r²SCAN run on PbHfO3 (lead hafnium oxide) [Pm-3m], same cell size and shape as PbTiO3 finished: calculated minimum vertical band gap = 2.949 eV [measured: unstrained PbHfO3 (perovskite, Pbam): band gap 3.4 eV (optical measurement)]
r²SCAN run on Cs2TaNbO6 [P4/mmm] finished: calculated minimum vertical band gap = 1.751 eV
PBE+D3 run on InGaAl2N4 [P-42m] finished: calculated minimum vertical band gap = 1.993 eV
PBE+U run on Cs2BaV4O12 [P4/mmm] finished: calculated minimum vertical band gap = 2.857 eV
GGA-PBE run on cubic perovskite barium zirconium oxide, initialized in Pm-3m symmetry finished: calculated minimum vertical band gap = 3.442 eV [measured: smallest direct gap 4.89 eV (cubic perovskite, UV-visible transmittance)]
GW (G0W0 from PBEsol) run on In2GaAlN4 [Pm] finished: calculated minimum vertical band gap = 1.419 eV
HSE06@PBE run on LuAlHfO5 [Amm2], at 4 GPa finished: calculated minimum vertical band gap = 5.717 eV
HSE06@PBE run on Ba2BiTaO6 [Pmm2], +3% biaxial strain parallel to (001) finished: calculated minimum vertical band gap = 3.357 eV [measured: Ba2BiTaO6 (R-3): band gap 3.2 eV (film, 40 nm, optical absorption)]
PW91 run on W3MoS4Se4 [Cm], +1.6% biaxial strain parallel to (100) finished: calculated minimum vertical band gap = 1.362 eV
PW91 run on AlBAs2 [P3m1], same cell size and shape as GaBAs2 finished: calculated minimum vertical band gap = 0.207 eV
GW (G0W0 from PBE) run on K2CaH2Cl2 [P4/mmm] finished: calculated minimum vertical band gap = 6.574 eV
LDA run on AlIn3PSb3 [R3m] finished: calculated minimum vertical band gap = 0.263 eV